First-principles data

PdNi2Si2 (space group I4/mmm) / WC / electronic DOS in a window of about ±0.2 eV centered on the Fermi energy 0.609 states/eV per atom
MoMgN<sub>2</sub> (space group R-3m, no. 166) / DFT (PBEsol) (remark: without LO-TO splitting) / highest-frequency Γ mode without LO–TO splitting 691 cm⁻¹
Nb<sub>3</sub>V<sub>3</sub>Ge<sub>2</sub>Si (space group P-62m, no. 189), pressurized to 20 GPa / DFT (PBEsol) / electronic DOS in a window of about ±0.2 eV centered on the Fermi energy 1.055 states/eV per atom / spin polarisation near the Fermi level -11.20 % / maximum local spin moment 0.276 Bohr magnetons
Ta5C3P2 (space group R-3m), -3% uniaxial strain along [0001] / r2SCAN meta-GGA / electronic DOS in a window of about ±0.2 eV centered on the Fermi energy 0.301 states/eV per atom / strain energy 12.73 meV per atom / σ (uniaxial, tension positive) -10.37 GPa
PdV<sub>2</sub>Si<sub>2</sub> (space group P4/mbm, no. 127), -2.25% (001) biaxial strain / r2SCAN+rVV10 / electronic DOS in a window of about ±0.2 eV centered on the Fermi energy 0.828 states/eV per atom
Ca4PbSeI2 (space group P2/m) / HSE06 hybrid DFT / computed minimum vertical band gap 0.458 eV
RhTi<sub>2</sub> (space group I4/mmm, no. 139), [001] axis strained by +3%, remaining dimensions unchanged / SevenNet-l3i5 (machine-learned potential) / strain energy 6.595 meV per atom / σ (uniaxial, tension positive) 4.410 GPa
ScPt5As (space group P4/mmm) / MACE-MPA-0 (machine-learned potential) / V/N 16.5 Å3/atom
ordered PbSe<sub>0.5</sub>S<sub>1.5</sub> (space group Pma2, no. 28) / DFT (PBEsol) / relative energy vs. Fmm2 ordering -0.537 meV per atom
GdCuSi (space group P63/mmc) / DFT (PBEsol) / net magnetization 2.36 μB per atom [experimental value: GdCuSi (AlB2 type, P6/mmm): saturation moment per atom 2.3 μB]
C14 Cr<sub>2</sub>Ti, -2% (0001) biaxial strain / optB88-vdW / computed bandgap energy 0.00 eV
MgAg2SiSe4 (space group I-42m) / mBEEF / formation energy from the elements -0.57 eV atom⁻¹
ZnCdMg<sub>2</sub>Te<sub>4</sub> (space group P-4m2, no. 115) / HSE06 hybrid DFT / lattice constant a 4.521 angstrom / lattice parameter c 12.86 angstrom / density 4.654 g/cm³ / mean nearest-neighbour (NN) spacing 2.756 angstrom
W<sub>5</sub>Ta<sub>2</sub>Nb (space group Pm, no. 6) / MACE-MPA-0 (machine-learned potential) / K<sub>0</sub> 310 GPa
BiCs<sub>4</sub>PO<sub>5</sub> (space group Cm, no. 8) / r2SCAN meta-GGA / ⟨d⟩ from the P site to its 3 NNs 1.597 angstrom
ordered Hf<sub>0.2</sub>Zr<sub>0.8</sub>N (space group I4/mmm, no. 139), -2.4% (001) biaxial strain / r2SCAN meta-GGA / electronic DOS in a window of about ±0.2 eV centered on the Fermi energy 0.294 states/eV per atom / strain energy 29.75 meV per atom / mean in-plane normal stress in the tension-positive convention -17.78 GPa
La<sub>2</sub>RbCsO<sub>4</sub> (space group P-6m2, no. 187), -1% strain applied along the [1-100] axis / DFT (PBEsol) / V/N 19.8 Å3/atom
Pt<sub>5</sub>Mo<sub>3</sub> (space group Pbam, no. 55) / DFT (PBEsol) / electronic DOS in a window of about ±0.4 eV centered on the Fermi energy 1.011 states/eV per atom / VRH shear modulus G 133.4 GPa / Young's modulus (Voigt–Reuss–Hill average) 347.5 GPa / relative energy E<sub>rel</sub> (reference: P4/mmm structure) 95.72 meV per atom / Poisson's ratio (Voigt–Reuss–Hill average) 0.302 / longitudinal sound velocity v<sub>l</sub> (polycrystalline) 5.186 km/s
NiPdTa<sub>2</sub>Si<sub>4</sub> (space group Pm, no. 6) / SCAN+rVV10 / computed bandgap energy 0.00 eV
Pd<sub>5</sub>FeSb (space group P4/mmm, no. 123), -1.5% strain applied along the [110] axis / r2SCAN meta-GGA / electronic DOS in a window of about ±0.4 eV centered on the Fermi energy 0.387 states/eV per atom / maximum local spin moment 3.562 Bohr magnetons
C<sub>23</sub>H<sub>6</sub>F<sub>10</sub>O<sub>2</sub>S<sub>2</sub> (space group P-1, no. 2) / rVV10 / distance from fluorine to the furthest atom in its first coordination sphere 1.357 angstrom
C<sub>26</sub>H<sub>18</sub>Se<sub>2</sub> (space group P-1, no. 2), pressurized to 2 GPa / rVV10 (remark: doubtful: the cell isn't fully relaxed) / m<sub>e</sub>* 5.56 m₀
andalusite (Al<sub>2</sub>SiO<sub>5</sub>) / rigid-ion Morse (force field) / V/N 10.5 Å3/atom [experimental value: volume 10.69 Å³/atom (diffraction)]
PbPdI<sub>6</sub> (space group R-3m, no. 166), +0.75% (0001) biaxial strain / r2SCAN meta-GGA / V/N 43.2 Å3/atom
TiGeO<sub>4</sub> (space group P2<sub>1</sub>/c, no. 14) / DFT (PBEsol) / m<sub>e</sub>* 1.21 m₀
Lu4CuIn3 (space group P4/mmm), +2.4% biaxial strain in the (001) plane / r2SCAN meta-GGA / V/N 23.7 Å3/atom
BiNdTe (space group P4/nmm, no. 129) / PET-OMat-S (machine-learned potential) / K<sub>0</sub> 49 GPa
Zn<sub>5</sub>Mg<sub>2</sub>S<sub>4</sub>Se<sub>3</sub> (space group R3m, no. 160) / PET-MAD-S 1.6 (machine-learned potential) / formation energy from the elements -1.11 eV atom⁻¹
Zr<sub>2</sub>HfS<sub>2</sub>Se<sub>4</sub> (space group P3m1, no. 156) / vdW-DF2 / elastic tensor component C<sub>13</sub> 8.43 GPa / elastic tensor component C<sub>33</sub> 30.10 GPa / elastic tensor component C<sub>44</sub> 6.42 GPa / Poisson's ratio (Voigt–Reuss–Hill average) 0.247
LaPd5Al4 (space group P4/mmm) / PET-OMat-S (machine-learned potential) / K<sub>0</sub> 120 GPa
GaZnAgIr (space group F-43m, no. 216) / PET-OMat-S (machine-learned potential) / lowest optical phonon frequency at Γ (imaginary shown as negative) 95.03 cm⁻¹
Nb<sub>4</sub>Ge<sub>2</sub>BC (space group P312, no. 149) / OFR2 (remark: doubtful: it includes the strain energy of another functional's geometry) / formation energy from the elements -0.61 eV atom⁻¹